First-principles data

* L10 CoPt: PET-OMat-S (machine-learned potential) volume per atom 13.4 Å3/atom [experimental value: volume = 13.34 Å³/atom (diffraction)]